formula & symmetry & system & experimental value & method & remark & result \\
\hline
Li4SbNi3O8 & R-3m & - & - & r2SCAN & - & largest spin moment on one atom 1.450 μB \\
In2Ga2Se3Te & - & sheet, +1.5% biaxial strain in its plane & - & HSE06@PBE & - & calculated smallest direct gap 1.820 eV \\
Ba3N & P63/mcm & +0.5% uniaxial strain along [0001] & - & PW91 & - & density of states within about 0.2 eV of the Fermi level 0.778 states/eV per atom \\
CsRbSn2Br6 & P4/mmm & +1% biaxial strain in the (100) plane & - & PBE & - & calculated smallest direct gap 0.712 eV \\
PdNiSn2 & Pmc21 & -3% uniaxial strain along [010] & - & PBEsol & - & density of states within about 0.2 eV of the Fermi level 0.297 states/eV per atom; uniaxial stress, positive in tension -1.102 GPa \\
PdCrO2 & C2/m & +1.5% uniaxial strain along [010] & - & PET-OMat-S (machine-learned potential) & doubtful: it relaxed to a cell whose proportions differ from the given one's by over 8% & energy relative to the unstrained cell 1.471 meV/atom; uniaxial stress, positive in tension 2.633 GPa \\
Si5C3 & Pm & - & - & PBEsol & - & density of states within about 0.2 eV of the Fermi level 0.143 states/eV per atom \\
Fe5Co4Ni & P4/mmm & on the lattice of Fe5Co4Pt & unstrained Fe5Co4Ni (alloy, Im-3m): saturation moment per atom = 2.126 μB (300 K, VSM saturation at room temperature) & PBEsol & - & magnetic moment 2.12 μB per atom \\
CdSn2GeO4 & Cm & at 1.5 GPa & - & rev-vdW-DF2 & - & electron effective mass 0.89 electron masses \\
SnReS2Se2 & - & nanosheet & - & PBE & doubtful & work function 5.15 eV \\
InCu7O4 & P2/m & - & - & PBE & doubtful: the gap is so narrow that the bands may be inverted & hole mass (harmonic mean over directions) 0.971 m_e \\
ZrHfC2 & R-3m & on the lattice of ZrTaC2 & - & PET-OMAD-S (machine-learned potential) & - & lowest optical phonon at the zone centre (negative if imaginary) 173.6 cm⁻¹ \\
Hf2SnSiO8 & Cmm2 & +1.5% biaxial strain in the (010) plane & - & PW91 & - & hole mass (harmonic mean over directions) 2.048 m_e \\
MnBi2S4 & - & nanosheet & - & WC & - & largest spin moment on one atom 4.154 μB \\
SiO2 & P6222 & -1.2% biaxial strain in the (10-10) plane & - & optB88-vdW & - & energy relative to the unstrained cell 2.277 meV/atom; mean in-plane stress, positive in tension -2.178 GPa \\
RuCuAl2 & P4/mmm & - & - & SevenNet-0 (machine-learned potential) & - & bulk modulus 163 GPa \\
Zr4CdAlC2 & P-6m2 & - & - & PBEsol & - & density of states within about 0.2 eV of the Fermi level 0.583 states/eV per atom \\
Ru2PtNi2Si10 & R3m & - & - & PBEsol & - & volume 14.3 Å³ per atom \\
Sc3Ga2Al3N8 & P3m1 & - & - & PBE & - & electron effective mass 0.30 electron masses \\
KInHf2Se6 & Amm2 & at 4 GPa & - & PBEsol & doubtful: the cell's symmetry or starting geometry may have kept it from a lower structure & longest distance from In to its first shell of neighbours 2.813 Å; change in volume -7.154 % \\
CdZnS2 & P-4m2 & -4.5% uniaxial strain along [100] & - & PBE & - & lowest optical phonon at the zone centre (negative if imaginary) 65.34 cm⁻¹ \\
rock-salt VN & Fm-3m & - & shear modulus = 159 GPa (isotropic average), Young's modulus = 357 GPa (NaCl type); VN (Fm-3m): C11 = 533 GPa (film, line-focus acoustic microscopy), C12 = 135 GPa (film, line-focus acoustic microscopy), C44 = 133 GPa (film, line-focus acoustic microscopy) & PBE & - & density of states within about 0.2 eV of the Fermi level 0.882 states/eV per atom; shear modulus (Hill average) 156.7 GPa; Young's modulus (Hill average) 403.3 GPa; elastic constant C11 620.2 GPa; elastic constant C12 162.6 GPa; elastic constant C44 121.1 GPa \\
Zn3Sn2Se2Te3 & I4mm & at 2 GPa & - & PBE & - & lattice constant a 4.150 Å; lattice constant c 29.02 Å; density 6.473 g/cm³; mean distance to the nearest neighbour 2.746 Å; mean distance from the Zn site to its first shell of neighbours 2.815 Å \\
zirconium monotelluride & F-43m & - & - & PBEsol & - & density of states within about 0.2 eV of the Fermi level 1.586 states/eV per atom; mean Fermi velocity 2.448 10⁵ m/s; energy relative to the Pnma structure 921.6 meV/atom \\
YAlPAs & R3m & - & - & r2SCAN & doubtful & hole mass (harmonic mean over directions) 1.342 m_e \\
LiBiZr2Se6 & Pmm2 & at 0.5 GPa & - & LDA & doubtful: the gap is so narrow that the bands may be inverted & hole mass (harmonic mean over directions) 0.595 m_e \\
Fe6CoPd5 & P4/mmm & - & - & EAM (force field) & - & bulk modulus 168 GPa \\
K3LuI6 & Fm-3m & - & - & r²SCAN+rVV10 & - & calculated band gap 3.70 eV \\
Bi2Sb2SeTe5 & - & nanosheet & - & HSE06 & - & calculated band gap 1.18 eV \\
InGaSSe & P3m1 & +1.2% biaxial strain in the (0001) plane & - & MACE-MPA-0+D3(BJ) (machine-learned potential) & - & volume 26.5 Å³ per atom \\
ZrVS2Se2 & P-3m1 & - & - & PBEsol & doubtful: it includes the strain energy of another functional's geometry & formation energy -1.03 eV per atom \\
InGa7Te3Se5 & P3m1 & +3.38% shear strain between [11-20] and [0001] & - & LDA & - & energy relative to the unstrained cell 0.720 meV/atom; shear stress 0.256 GPa \\